Simulation summary

[r2SCAN+rVV10] LiMg2CdAlS5 [Cc]: volume = 21.8 A^3/atom
[GGA-PBEsol] LiZr2Nb2Ge2O [P4/nmm]: volume = 16.6 A^3/atom
[GGA-PBEsol] tetragonal Pt11Ge6 [#115]: volume = 17.0 A^3/atom
[HSEsol] orthorhombic In5As2PSe3 [#25]: volume = 28.1 A^3/atom
[HSEsol] Mg6Zn7InTe7Se7 [P1]: volume = 27.4 A^3/atom
[r2SCAN+rVV10] CsScTe3 [Cmcm]: volume = 37.4 A^3/atom
[r²SCAN] monoclinic HfLuSr3O5N [#9]: volume = 15.3 A^3/atom
[DFT-LDA] tetragonal SnLi4 [#87]: volume = 16.8 A^3/atom
[r²SCAN] trigonal Ta2Hg2O7 [#152]: volume = 13.1 A^3/atom
[r2SCAN+rVV10] orthorhombic NaKTe [#62]: volume = 33.2 A^3/atom; vs observed: volume 33.78 Å³/atom (diffraction)
[HSE06+D3] Tl2WOS3 [Pnma]: volume = 29.1 A^3/atom
[r²SCAN] HfRu3Al2 [P-3m1]: volume = 14.5 A^3/atom
[r2SCAN+rVV10] hexagonal MgLiB3C3 [#182]: volume = 8.7 A^3/atom
[r²SCAN] orthorhombic Be2Pt3La [#44]: volume = 16.0 A^3/atom
[r²SCAN] Ba9Nb7F53 [P1]: volume = 14.3 A^3/atom
[r²SCAN] tetragonal Zr2NaN3 [#139]: volume = 15.3 A^3/atom
[r²SCAN] trigonal Mg8Sc24B32F3 [#156]: volume = 13.1 A^3/atom
[HSE06+D3] trigonal In2BaSiSe2S4 [#144]: volume = 25.1 A^3/atom
[r²SCAN] monoclinic BCN [#9]: volume = 9.3 A^3/atom
[r²SCAN] cubic Zn4Y3Li [#229]: volume = 21.5 A^3/atom
[r²SCAN] orthorhombic AuNb6Te [#63]: volume = 19.8 A^3/atom
[r2SCAN+U] monoclinic Ti6Cu2O13 [#12]: volume = 12.8 A^3/atom
[r²SCAN] rhombohedral SnCa6Te7F42 [#146]: volume = 18.3 A^3/atom
[r2SCAN+rVV10] K2PdP2 [Cmcm]: volume = 25.6 A^3/atom; vs observed: volume 26.05 Å³/atom (diffraction)